Calculated properties

Crystal; Space group; Case; experimental value; Method; Volume [Å³ per atom]
ordered Hg0.25Zn0.75Se0.25Te0.75; P3m1; -; -; DFT-HSE06; 29.0
Ta2AlB; P63/mmc; -; -; DFT (LDA); 14.5
sodium tetraselenophosphate; Pmn21; -; -; PET-MAD-S 1.6 (machine-learned potential); 29.8
RbYS2; P63/mmc; +1.5% biaxial strain in the (10-10) plane; unstrained RbYS2 (R-3m): volume 26.95 Å³/atom (302 K, diffraction); r²SCAN50+SOC; 27.6
YScIn2N4; R-3m; -; -; MACE-MPA-0 (machine-learned potential); 13.1
BaHfN2; I-42d; -; -; mBEEF; 19.0
ScPt2Zn; P4/mmm; -; -; r²SCAN+SOC; 15.9
ordered Ta1.75Nb0.25Pt; I4mm; -; -; r²SCAN+SOC; 17.1
ScGaAl2N4; P4mm; at 2 GPa; -; PET-MAD-S 1.6 (machine-learned potential); 9.3
CdZn5STe5; Cm; -; -; DFT-PBEsol; 27.3
ScZnAlO4; R3m; +1.2% uniaxial strain along [0001]; -; MACE-MPA-0 (machine-learned potential); 11.2
Ag3Al2GaSe6; C2; -; -; SevenNet-0 (machine-learned potential); 25.5